| formula | symmetry | theory | result | experiment |
|---|---|---|---|---|
| ordered AlAs0.25Sb0.75 | #215 | PET-OMat-S (machine-learned potential) | isotropic Poisson ratio (VRH) 0.255; empirical-model Hv 4.581 GPa; longitudinal acoustic velocity (polycrystalline average) 4.804 km/s; isotropic aggregate V_S 2.755 km/s; Debye temperature derived from elastic moduli 298.4 K | - |
| Al | Fm-3m | GGA-PBE | isotropic Poisson ratio (VRH) 0.317; longitudinal acoustic velocity (polycrystalline average) 6.671 km/s; isotropic aggregate V_S 3.454 km/s; Debye temperature derived from elastic moduli 452.1 K | Poisson's ratio 0.33 (>99.5% pure), longitudinal speed of sound 6260 m/s (from measured elastic properties), transverse speed of sound 3.08 km/s (polycrystal, 293 K), Debye temperature 426 K (calorimetric) |
| zincblende SnC | - | MACE-MPA-0 (machine-learned potential) | isotropic Poisson ratio (VRH) 0.339; longitudinal acoustic velocity (polycrystalline average) 5.416 km/s; isotropic aggregate V_S 2.673 km/s; Debye temperature derived from elastic moduli 354.0 K | - |
| Ag | - | GGA-PBE | isotropic Poisson ratio (VRH) 0.363; longitudinal acoustic velocity (polycrystalline average) 3.561 km/s; isotropic aggregate V_S 1.654 km/s; Debye temperature derived from elastic moduli 212.2 K | Poisson's ratio 0.37 (polycrystal, 295 K), longitudinal speed of sound 3.65 km/s (isotropic), transverse speed of sound 1.59 km/s (polycrystal, 293 K), Debye temperature 215 K (fcc) |
| bcc Ba | - | GGA-PBE | isotropic Poisson ratio (VRH) 0.230; longitudinal acoustic velocity (polycrystalline average) 2.138 km/s; isotropic aggregate V_S 1.266 km/s; Debye temperature derived from elastic moduli 104.8 K | Poisson's ratio 0.28 (bcc, polycrystal, derived from measured elastic moduli), longitudinal speed of sound 2080 m/s, or 2.08 km/s (bcc, 293 K), transverse speed of sound 1160 m/s, or 1.16 km/s (295 K), Debye temperature 110 K (compiled low-temperature limit) |
| Ca2HfGeO6 | #225 | MACE-MPA-0 (machine-learned potential) | isotropic Poisson ratio (VRH) 0.332; longitudinal acoustic velocity (polycrystalline average) 6.649 km/s; isotropic aggregate V_S 3.338 km/s; Debye temperature derived from elastic moduli 484.7 K | - |
| α-Sn | #227 | DFT-LDA | isotropic Poisson ratio (VRH) 0.275; longitudinal acoustic velocity (polycrystalline average) 3.685 km/s; isotropic aggregate V_S 2.051 km/s; Debye temperature derived from elastic moduli 209.3 K | Debye temperature 210 K (gray, calorimetric, low-temperature limit); Sn (I41/amd): longitudinal speed of sound 3380 m/s (293 K), transverse speed of sound 1670 m/s, or 1.67 km/s (298 K, rolled); Sn (beta (white tin), I41/amd): Poisson's ratio 0.33 |
| ZnIn3Se3S | #221 | PET-OMat-S (machine-learned potential) | isotropic Poisson ratio (VRH) 0.310; longitudinal acoustic velocity (polycrystalline average) 3.636 km/s; isotropic aggregate V_S 1.907 km/s; Debye temperature derived from elastic moduli 221.3 K | - |